Mn₆Sn₂B [P3̄m1, #164] by r2SCAN => average volume per atom 15.0 Å³/atom
NiSiSe [P2₁3, #198] by PBE => average volume per atom 15.6 Å³/atom
FeTcO₄ [C2/m, #12] by r2SCAN+U => average volume per atom 10.5 Å³/atom
ScPd6Al [Fm-3m] by r2SCAN => average volume per atom 15.1 Å³/atom
K₂PtAt₆ [P4/mnc, #128] by r2SCAN+rVV10 => average volume per atom 39.6 Å³/atom
Li2MnSn [Fm-3m] by PBE => average volume per atom 16.6 Å³/atom
Rb₂NaRhF₆ [Fm3̄m, #225] by r2SCAN => average volume per atom 15.2 Å³/atom; vs experiment: volume = 15.31 Å³/atom (diffraction)
Li₄NiN₂ [Immm, #71] by r2SCAN => average volume per atom 12.3 Å³/atom
Hg4O2BrF [Cc] by r2SCAN+D4 => average volume per atom 20.1 Å³/atom
SnSiS₄ [I4̄, #82] by r2SCAN+rVV10 => average volume per atom 24.5 Å³/atom
Ru₃Sn [Pm3̄n, #223] by r2SCAN => average volume per atom 15.7 Å³/atom
Li₄Au₃ [I4̄3d, #220] by PBE => average volume per atom 16.7 Å³/atom
BaSeO₃ [Fm3̄m, #225] by HSE06 => average volume per atom 26.3 Å³/atom
GdRh₃Pb₂ [P3̄m1, #164] by r2SCAN => average volume per atom 19.2 Å³/atom
NaGdIrH6 [F-43m] by r2SCAN => average volume per atom 10.1 Å³/atom
MnFeF₆ [P2₁/c, #14] by r2SCAN+U => average volume per atom 12.9 Å³/atom